DFT results

PBE gives HfTiSi₄ [F222] an a of 4.941 Å, a cell length b of 8.472 Å, a c of 8.752 Å, a theoretical density of 6.141 g/cm3, a mean nearest-neighbour (NN) spacing of 2.594 Å and a separation of the closest pair of atoms of 2.577 Å.

PBE predicts that the I_Se defect in BaCd₂CSe [P3m1] (under -1% of biaxial strain in the (0001) plane (on the ordered crystal's own axes), 1 in 6) has an a of 4.233 Å, a c of 7.986 Å, an average of the 3 shortest interatomic distances from the doping site of 3.248 Å and an atomic volume change ΔΩ/Ω_0 of 2.487 %.

PBE predicts that Te substituting for P (next to 3 Li and 6 Mg) in MgLiP [P-62m] (11.1% Te) has an a of 6.651 Å, a c of 3.911 Å, an average of the 9 shortest interatomic distances from the doping site of 2.888 Å and an atomic volume change ΔΩ/Ω_0 of 4.667 %.

PBEsol predicts that the Hf_Zr defect in Zr₃TaC₄ [Pm3̄m] (1 in 12) has an a of 4.599 Å, an average of the 6 shortest interatomic distances from the doping site of 2.288 Å and an atomic volume change ΔΩ/Ω_0 of -0.236 %.

PBE predicts that PbGeCSi [R3m] has an a of 3.870 Å and a c of 18.96 Å.

PBE+D3(BJ) predicts that In₃GaTeSe₃ [P3m1] has an a of 4.040 Å and a c of 16.54 Å.

r2SCAN predicts that V substituting for Ti in C54 TiSi2 [Fddd] (8.33% V) has an a of 4.767 Å, a cell length b of 8.205 Å, a c of 8.500 Å, an average of the 10 shortest interatomic distances from the doping site of 2.635 Å and an atomic volume change ΔΩ/Ω_0 of -0.999 %.

PBEsol predicts that the Sn_Al defect (site 4 of 5) in Nb₂Rh₅Cu₂Al₅ [P4mm] (20% Sn) has an a of 2.932 Å, a c of 22.99 Å, an average of the 8 shortest interatomic distances from the doping site of 2.767 Å and an atomic volume change ΔΩ/Ω_0 of 3.479 %.

r2SCAN gives In₆PAs₄Sb [Pm] an a of 7.535 Å, a cell length b of 4.348 Å and a c of 10.66 Å.

PBEsol predicts that the Au_Os defect in A15 Mo₃Os [Pm3̄n] (1 in 8) has an a of 4.950 Å, an average of the 12 shortest interatomic distances from the doping site of 2.810 Å and an atomic volume change ΔΩ/Ω_0 of 0.463 %.

rVV10 predicts that PbSnO2 [Pmm2] has an a of 3.980 Å, a cell length b of 11.94 Å, a c of 4.989 Å, a theoretical density of 7.519 g/cm3, a mean nearest-neighbour (NN) spacing of 2.271 Å and an average interlayer spacing of 4.989 Å.

PBE gives Pt2CuAl [P4/mmm] an a of 3.998 Å and a c of 3.532 Å.

PBEsol gives 2H-SiC [P63mc] an a of 3.075 Å, a c of 5.047 Å, a theoretical density of 3.221 g/cm3, a mean nearest-neighbour (NN) spacing of 1.883 Å and a minimum interatomic distance excluding H atoms of 1.883 Å. Experiment gives SiC (P63mc) a = 3.076, c = 5.048 Å (2H) and a density of 3.2 g/cm³ (2H wurtzite, single crystal, X-ray density, X-ray diffraction).

PBE predicts that the Sc_Ca defect in cubic perovskite calcium stannate [Pm3̄m] (1 in 8) has an a of 4.073 Å, an average of the 12 shortest interatomic distances from the doping site of 2.811 Å and an atomic volume change ΔΩ/Ω_0 of 0.683 %.

PBEsol gives Co [Fm-3m] an a of 3.462 Å, a theoretical density of 9.431 g/cm3, a mean nearest-neighbour (NN) spacing of 2.448 Å and a separation of the closest pair of atoms of 2.448 Å. As measured, it has a = 3.54 Å and a density of 8.7 g/cm³ (β, fcc (A1), 291 K).

r2SCAN gives Si₄C₃Ge [P4̄m2] an a of 3.227 Å and a c of 9.523 Å.

PBEsol gives FePtNi [P3m1] an a of 2.641 Å, a c of 6.249 Å, a theoretical density of 13.62 g/cm3, a mean nearest-neighbour (NN) spacing of 2.511 Å and a separation of the closest pair of atoms of 2.447 Å.

PBE gives D019 MgCd3 [P63/mmc] an a of 6.314 Å, a c of 5.059 Å, a theoretical density of 6.875 g/cm3, a mean nearest-neighbour (NN) spacing of 3.114 Å and a separation of the closest pair of atoms of 3.114 Å. When it is measured, a = 6.23 Å (hP8).

PBE gives Ge₄Si [C2/m] an a of 20.94 Å, a cell length b of 4.034 Å, a c of 5.698 Å, a theoretical density of 4.568 g/cm3, a mean nearest-neighbour (NN) spacing of 2.445 Å and a cell angle beta (conventional cell) of 105.8 °.

PBEsol predicts that the Ti_In defect in chalcopyrite copper indium diselenide [I4̄2d] (1 in 8) has an a of 5.746 Å, a c of 11.55 Å, an average of the 4 shortest interatomic distances from the doping site of 2.469 Å and an atomic volume change ΔΩ/Ω_0 of -1.061 %.

r2SCAN gives Li4Nb3Mn3Te2O16 [Cm] (remark: not the ground state) an a of 10.96 Å, a cell length b of 6.024 Å and a c of 10.47 Å.

rev-vdW-DF2 gives the Sb_Sn defect in Pb₃SnO₄ [P4mm] (1 in 4) an a of 3.971 Å, a c of 9.833 Å, an average of the 4 shortest interatomic distances from the doping site of 2.123 Å and an atomic volume change ΔΩ/Ω_0 of -2.376 %.

PBEsol gives Ti2Si3C5 [R3m] an a of 3.162 Å and a c of 39.25 Å.

PBE gives the Sc_Zr defect in rock-salt zirconium nitride (1 in 16) an a of 4.591 Å, an average of the 6 shortest interatomic distances from the doping site of 2.276 Å and an atomic volume change ΔΩ/Ω_0 of -0.364 %.